With PET-OMAD-S (machine-learned potential), we obtain for trigonal C4 Si3 Sn1 (P3m1) (biaxially strained by -1.5% in the (0001) plane) a volume of 11.4 Å³/atom.
In experiments on unstrained O2 Si1 (P3221), the volume is 12.55 Å³/atom (diffraction). With non-SCC DFTB (tight binding), we obtain for orthorhombic O2 Si1 (Pccn) (biaxially strained by +1% in the (100) plane) a volume of 13.2 Å³/atom.
Calculations on monoclinic Fe3 Ni1 P4 (Pm) with revTPSS yield a volume of 11.1 Å³/atom.
With revPBE, we obtain for tetragonal Al8 La2 Ni1 (P4/mmm) (sheared by +3.38% between the [001] and [110] axes) a calculated band gap of 0.00 eV.
With PBEsol, we obtain for orthorhombic Se4 Sn1 Ti1 (Imma) (biaxially strained by -1.5% in the (001) plane) a lattice constant a of 6.908 Å, a lattice constant b of 7.566 Å, a lattice constant c of 10.86 Å, a density of 5.645 g/cm³, a mean distance to the nearest neighbour of 2.579 Å and a shortest distance from Sn to its first shell of neighbours of 2.688 Å.
With r2SCAN, we obtain for monoclinic C2 Ge4 Pb1 Si5 (Cm) (biaxially strained by +1.5% in the (001) plane) a lattice constant a of 16.67 Å, a lattice constant b of 3.790 Å, a lattice constant c of 7.445 Å, a density of 4.796 g/cm³, a mean distance to the nearest neighbour of 2.152 Å and a shortest distance from Pb to its first shell of neighbours of 2.402 Å.
Calculations on Sn3GeSi2N8 (Pm) (at 4 GPa) with PBEsol (remark: doubtful) yield a hole mass (harmonic mean over directions) of 1.519 m_e.
With LDA (VWN), we obtain for monoclinic Hf1 Pt1 S4 (P2/m) (+1.6% [001] uniaxial strain) a calculated smallest direct gap of 0.790 eV.
With MACE-MPA-0 (machine-learned potential), we obtain for tetragonal Co2 Gd1 Si2 (I4/mmm) a volume of 15.0 Å³/atom.
Calculations on orthorhombic Ta1 W2 (Fmmm) with PBE yield a volume of 16.7 Å³/atom.
Calculations on monoclinic Hf1 Mo4 N5 (C2/m) with SevenNet-l3i5 (machine-learned potential) (remark: without LO-TO splitting) yield a highest zone-center phonon of 609 cm-1.
Experiment gives CsBr (Pm-3m) a band gap of 7.3 eV (CsCl type, mostly low-temperature values). Calculations on CsCl-type CsBr (Pm-3m) with r2SCAN yield a calculated smallest direct gap of 5.175 eV.